According to PET-OMat-S (machine-learned potential), TaCuSi2 (space group P4/nmm) has an elastic constant C44 of 101.0 GPa, a Poisson's ratio (Hill average) of 0.300, a longitudinal speed of sound in a polycrystal of 5.446 km/s, a transverse speed of sound in a polycrystal of 2.909 km/s and an elastic Debye temperature of 398.9 K.
At the r2SCAN level, NaLiCdO2 (space group P3m1) ((11-20) biaxial strain, ε = +3%) shows a strain normal to the (11-20) plane of -2.040 %.
According to HSE06, MgC2 (space group C2/m) has a volume of 12.1 Å³ per atom.
At the HSE12 level, K3ScCl6 (space group R-3) (+1.6% uniaxial strain along [0001]) shows a theoretical band gap of 6.37 eV.
According to PBEsol, SrCaY2Au4Zn4 (space group C2/m) (-2.4% biaxial strain in the (001) plane) (remark: without LO-TO splitting) has a highest zone-center phonon frequency of 199 cm⁻¹.
At the HSE06+BSE level, InBiCl6 (space group P312) shows a binding energy of the lowest direct exciton of 1.180 eV, an energy of the lowest bright exciton of 3.875 eV and a refractive index at 589 nm with excitons of 2.073.
According to r2SCAN, V2AlZn2 (space group P1) (remark: doubtful: the cell and its end members may not have kept one structure) has an energy of mixing from V2Al3 and V2Zn3 in the C2/m structure of 29.18 meV/atom.
According to r2SCAN, Fr2Rb2Ag4TeSe3 (space group Cm) has a mean distance from Te to its 3 nearest neighbours of 2.751 Å and a mean distance from Se to its 3 nearest neighbours of 2.662 Å.
According to r2SCAN, Rb2GeCl5Br (space group I4mm) has a volume of 28.6 Å³ per atom.
At the RPA@r2SCAN level, W2Si (space group P-3m1) shows a formation energy of 0.25 eV per atom.
According to r2SCAN+D4, α-cristobalite SiO2 (space group P41212) (+1% biaxial strain in the (001) plane, other dimensions held) has a theoretical band gap of 6.18 eV. Measurements on unstrained SiO2 (phase not stated) find a band gap of 9.0 eV (indirect).
At the LDA (VWN) level, PdPtGe (space group P4/nmm) shows a theoretical band gap of 0.00 eV.
According to r2SCAN+D3(BJ), gamma-TiCu ((110) biaxial strain, ε = -3%) has a density of states within about 0.2 eV of the Fermi level of 0.524 states/eV per atom, a mean Fermi velocity of 4.265 10⁵ m/s, an energy relative to the unstrained cell of 25.53 meV/atom and a mean in-plane stress, positive in tension of -10.79 GPa.
According to HSE06, Cs2ZnF5 (space group P4/mmm) ((001) biaxial strain, ε = +1%) (remark: doubtful: the average over energy may be far from the value at the Fermi level itself, and can even change the other way) has a density of states within about 0.2 eV of the Fermi level of 0.699 states/eV per atom.
At the PET-OMat-S (machine-learned potential) level, cubic Hf3N4 (space group I-43d) shows a formation energy of -1.66 eV per atom.
According to PET-OMAD-S (machine-learned potential), rock-salt RbCl (space group Fm-3m) has a volume of 35.0 Å³ per atom. When it is measured, the volume is 35.60 Å³/atom (diffraction).
At the PET-OMat-S+D3(BJ) (machine-learned potential) level, Bi2O2BrI (space group P4mm) shows a lowest optical phonon at the zone centre (negative if imaginary) of 56.10 cm⁻¹.
At the LDA level, Cs2NaAlBr5F (space group I4mm) shows a mean electron effective mass of 0.33 electron masses.
At the PET-OMAD-S (machine-learned potential) level, Li2CdSiSe4 (space group I-42m) shows a shear modulus (Hill average) of 14.84 GPa, a Young's modulus (Hill average) of 39.26 GPa, an elastic constant C11 of 55.38 GPa, an elastic constant C12 of 35.60 GPa, an elastic constant C13 of 27.24 GPa and an elastic constant C33 of 45.26 GPa.
At the r2SCAN level, rock-salt CaO (space group Fm-3m) (-2% biaxial strain in the (111) plane) shows a lowest optical phonon at the zone centre (negative if imaginary) of 310.3 cm⁻¹.
According to PET-OMAD-S (machine-learned potential), SnS2 (tin disulfide) (space group Fd-3m) has a shear modulus (Hill average) of 29.33 GPa, a Young's modulus (Hill average) of 71.15 GPa, an elastic constant C11 of 69.28 GPa, an elastic constant C12 of 27.30 GPa, an elastic constant C44 of 36.71 GPa and a Poisson's ratio (Hill average) of 0.213.
According to HSE06, TaN (tantalum nitride) (space group P-62m) ((0001) biaxial strain, ε = +1.6%) (remark: without LO-TO splitting) has a highest zone-center phonon frequency of 673 cm⁻¹.
At the MACE-MPA-0 (machine-learned potential) level, SnO2 (tin dioxide) (space group Ibam) shows a formation energy of -1.54 eV per atom. When SnO2 (tetragonal, P42/mnm) is measured, the formation enthalpy is -577.6 kJ/mol (298.15 K).
At the SCAN+rVV10 level, Ti6AuPd (space group Pm-3) shows a volume of 16.0 Å³ per atom.
According to r2SCAN, Cd2HgSeTe2 (space group P3m1) (remark: without LO-TO splitting) has a highest zone-center phonon frequency of 165 cm⁻¹.
According to r2SCAN, Nb2TaC3 (space group Immm) has a volume of 11.2 Å³ per atom.
According to HSE06, CaSn2 (space group P-3m1) (+4.5% [11-20] uniaxial strain, lateral dimensions fixed) (remark: doubtful) has an energy relative to the unstrained cell of 13.56 meV/atom.
At the HSE06 level, ZrHf2Ru3 (space group P4/mmm) (on the lattice of ZrTi2Ru3) shows a density of states within about 0.2 eV of the Fermi level of 0.182 states/eV per atom.
At the LDA level, K2AlH5 (space group P4/mmm) shows a mean electron effective mass of 0.44 electron masses.
According to GFN1-xTB (tight binding), SnSi7 (space group Cm) ((001) biaxial strain, ε = +1.6%) has a volume of 23.4 Å³ per atom.
According to PBEsol, Ti3TaGa2C2 (space group P3m1) (remark: without LO-TO splitting) has a highest zone-center phonon frequency of 685 cm⁻¹.
According to r2SCAN, B2PAs (space group I-42d) has a lattice constant a of 4.659 Å, a lattice constant c of 9.305 Å, a density of 4.193 g/cm³, a mean distance to the nearest neighbour of 1.993 Å, a shortest distance from B to its first shell of neighbours of 1.968 Å and a longest distance from B to its first shell of neighbours of 2.067 Å.